Hf4ZrSnN8 in Amm2, No. 38, +2.4% uniaxial strain along [010] by HSE06 -> theoretical smallest direct gap 1.459 eV
Nb2AuC in P63/mmc, +2% biaxial strain in the (11-20) plane by vdW-DF-cx -> theoretical band gap 0.00 eV
orthorhombic-II hafnium dioxide, -1.5% biaxial strain in the (001) plane by HSE06 -> theoretical smallest direct gap 4.886 eV [lab value: unstrained HfO2 (monoclinic, P21/c): smallest direct gap = 5.61 eV (powder, 300 K, diffuse reflectance)]
Hf4AuCu2Ga in R-3m, No. 166 by PBEsol -> volume 17.4 Å³/atom
Ti3RuZn2 in P4/mmm, No. 123 by MACE-MPA-0 (machine-learned potential) -> volume 15.2 Å³/atom
Sr2BiSbO4BrCl in Pm by HSE06+BSE -> binding energy of the lowest direct exciton 0.758 eV, energy of the lowest bright exciton 3.996 eV, refractive index at 589 nm with excitons 2.126
Li2Bi2O2SSe in P4mm, No. 99 by TASK -> electron effective mass 0.29 m_e
TiHf2TaSi4 in Pmmm by r²SCAN -> volume 16.2 Å³/atom
YScCu2O4 in P-3m1, No. 164 by PBEsol -> bulk modulus 136 GPa
MgLa2HfO6 in R-3, No. 148 by TM -> electron effective mass 1.97 m_e
HfZr2S3Se3 in Cm, No. 8 by r2SCAN+rVV10 (remark: doubtful: it includes the strain energy of another functional's geometry) -> formation energy -1.72 eV/atom
BaLuCuFeO5 in P4mm by r²SCAN (remark: not the ground state) -> magnetic moment 0.54 μB/atom
YLuN2 in P-3m1, No. 164, at 12 GPa by r²SCAN -> median energy of the optical transitions 3.415 eV
CuMn2Se4 in C2/m by PBEsol+SOC (remark: doubtful: the result may owe much to the strain of another method's geometry) -> density of states within about 0.2 eV of the Fermi level 0.455 states/eV per atom, largest spin moment on one atom 3.519 μB
Li2TlAsI6 in R-3, No. 148 by HSE06 -> formation energy -0.82 eV/atom
gallium(II) oxide in Imm2, No. 44 by r²SCAN -> hole mass (harmonic mean over directions) 0.560 m_e, shear modulus (Hill average) 43.96 GPa, Young's modulus (Hill average) 109.8 GPa, Poisson's ratio (Hill average) 0.249, longitudinal speed of sound in a polycrystal 5.335 km/s